Simulation summary

h-GaTe by TASK -> theoretical Eg (direct) 1.578 eV; vs experiment: GaTe (P63/mmc): smallest direct gap = 1.45 eV (film, optical transmission)
villiaumite (NaF) by HSE06 hybrid DFT -> theoretical Eg (direct) 8.501 eV; vs experiment: band gap = 11.5 eV (approximate value)